Q: What does SevenNet-0 (machine-learned potential) give for SnGeO4 [Cmmm]?
A: The V/N is 11.1 Å^3/atom.

Task: estimate the DFT-PBE result for In3AuSn [Cm] (-2% strain applied along the [010] axis).
Answer: lattice parameter a 6.742 Å, unit-cell parameter b 3.642 Å, c lattice constant 11.03 Å, mass per unit volume 8.326 g/cm³, average nearest-neighbour interatomic distance 2.969 Å and shortest In–neighbor distance in the first coordination shell 2.840 Å

Task: estimate the PET-OMat-S (machine-learned potential) result for Sn2HgSeTe2 [P3m1].
Answer: ΔEf -0.23 eV/atom

Task: estimate the SevenNet-0 (machine-learned potential) result for Hg6SeS2Te3 [P31m] (remark: without LO-TO splitting).
Answer: highest-frequency Γ mode without LO–TO splitting 226 cm⁻¹

Q: What does DFT (LDA) give for chromium sesquisulfide [R-3]?
A: The magnetization M is 0.00 μB/atom.

Q: What does DFT-r2SCAN give for In4Ga3As7 [R3m]?
A: The ΔEf is -0.39 eV/atom.

Q: What does r2SCAN+D3(BJ) give for Li3AlGa2S3Se3 [Cm]?
A: The computed direct band gap is 1.511 eV.

Task: estimate the DFT (LDA) result for a sheet of Nb3S4Se2 (remark: doubtful).
Answer: electron work function 6.06 eV

Q: What does DFT-PBE give for Cs2ZnBr4 [Pnma] (+1.5% uniaxial strain along [010], other dimensions held)?
A: The direction-averaged hole mass mh (harmonic mean) is 1.293 mₑ, the ΔE vs. the undeformed cell is 0.288 meV atom⁻¹ and the applied uniaxial stress (σ > 0 for tension) is 0.219 GPa.

Task: estimate the PBE+D3 result for Cd2SSe [R3m].
Answer: average electron effective mass 0.08 mₑ

Q: What does DFT-PBE give for BAl3P2As2 [Pmm2]?
A: The lowest zone-center optical phonon frequency (negative if imaginary) is 83.49 cm⁻¹.

Task: estimate the SevenNet-0 (machine-learned potential) result for In3AlO6 [R-3] (R3 configuration, 12% heteroatomic pairs).
Answer: G_VRH 58.99 GPa, Hill-averaged Young's modulus 158.0 GPa, maximum zone-centre phonon frequency ω_max of the modelled cell 612.5 cm⁻¹, total energy with respect to the R3 configuration with 50% unlike-atom pairs 12.46 meV atom⁻¹, ν_VRH 0.339 and longitudinal wave velocity of the polycrystalline aggregate 6.152 km s⁻¹

Task: estimate the MACE-MPA-0 (machine-learned potential) result for Sc3Zn2InO8 [Cm].
Answer: ΔEf -2.65 eV/atom

Q: What does DFT-PBE give for GeSiO4 [P21] (-1.5% biaxial strain in the (001) plane)?
A: The lattice parameter a is 5.003 Å, the unit-cell parameter b is 5.039 Å, the c lattice constant is 7.164 Å, the mass per unit volume is 3.029 g/cm³, the average nearest-neighbour interatomic distance is 1.673 Å and the shortest Ge–neighbor distance in the first coordination shell is 1.754 Å.

Q: What does LAK give for IrPtNi2Si4 [Pm] (remark: doubtful: it includes the strain energy of another functional's geometry)?
A: The ΔEf is -0.51 eV/atom.

Q: What does DFT-PBE give for ZnGeN2 [P3m1]?
A: The V/N is 12.0 Å^3/atom.
As measured, ZnGeN2 (Pna21) has a volume of 11.40 Å³/atom (diffraction).

Q: What does DFT-r2SCAN give for WMoO5 [Amm2] ((001)-plane biaxial strain: +1.2%)?
A: The V/N is 13.4 Å^3/atom.

Task: estimate the DFT-PBEsol result for strontium plumbate [Pm-3m].
Answer: G_VRH 64.09 GPa, Hill-averaged Young's modulus 164.0 GPa, single-crystal elastic constant C11 249.8 GPa, single-crystal elastic constant C12 61.14 GPa, single-crystal elastic constant C44 49.25 GPa and ν_VRH 0.280

Q: What does MACE-MPA-0 (machine-learned potential) give for zinc-blende ZnS [F-43m]?
A: The G_VRH is 31.00 GPa, the Hill-averaged Young's modulus is 81.17 GPa, the single-crystal elastic constant C11 is 93.15 GPa, the single-crystal elastic constant C12 is 59.76 GPa and the single-crystal elastic constant C44 is 46.87 GPa.
Experiment gives it a shear modulus of 31.5 GPa (295 K, Voigt-Reuss-Hill average of measured elastic constants), a Young's modulus of 74.5 GPa (zinc blende), a C11 of 108 GPa (cubic, single crystal, 298 K), a C12 of 65.3 GPa (cubic, 293 K) and a C44 of 44.83 GPa (zinc blende).

Q: What does PET-OMat-S (machine-learned potential) give for Si6C [R3m] (-1.5% uniaxial strain along [11-20])?
A: The ΔE vs. the undeformed cell is 1.865 meV atom⁻¹ and the applied uniaxial stress (σ > 0 for tension) is -2.219 GPa.

Task: estimate the MACE-MPA-0 (machine-learned potential) result for Li2TaOsS6 [R3].
Answer: single-crystal elastic constant C44 13.54 GPa

Q: What does DFT-PBE give for Rb2PtGe2 [P-3m1]?
A: The lowest zone-center optical phonon frequency (negative if imaginary) is 14.79 cm⁻¹.

Task: estimate the DFT-PBE result for Mg3ZnO4 [Pm-3m] (-4.5% strain applied along the [111] axis).
Answer: V/N 9.5 Å^3/atom

Task: estimate the Stillinger-Weber (force field) result for Cd2HgS2Se [P3m1].
Answer: V/N 25.8 Å^3/atom